Formula	Symmetry	Case	experiment	Functional	Volume [Å³ per atom]
rock-salt sodium bromide	-	+1.5% (001) biaxial strain	unstrained NaBr (Fm-3m): volume = 26.64 Å³/atom (diffraction)	PBEsol	27
2H-copper indium oxide	-	+1.2% (0001) biaxial strain	unstrained CuInO2 (R-3m): volume = 13.60 Å³/atom (diffraction)	r2SCAN+D3(BJ)	14
Ti8C5	R-3m	-	-	PBE	12
PdCoSi$_{4}$	P4/mmm	-	-	PBE	14
PbAl2O4	Ama2	-	volume = 14.14 Å³/atom (diffraction)	MACE-MPA-0 (machine-learned potential)	15
Al$_{4}$PAs$_{3}$	Cc	-	-	PBE	23
CdZn$_{2}$S$_{2}$Se	P3m1	-2.4% (0001) biaxial strain	-	MACE-MPA-0+D3(BJ) (machine-learned potential)	22
hexagonal ReB2	P63/mmc	-	volume = 9.08 Å³/atom (diffraction)	PET-OMat-S (machine-learned potential)	9
MoReS$_{4}$	Pm	ε_[100] = +0.5%, uniaxial	-	PBE+D3(BJ)	17
Ta$_{3}$WC$_{4}$	Pm$\bar{3}$m	-	-	PBE	11
GaAlO3	Cm	-	-	MACE-MPA-0 (machine-learned potential)	10
Tl$_{2}$Te$_{5}$	I4/m	-	-	PET-OMat-S+D3(BJ) (machine-learned potential)	34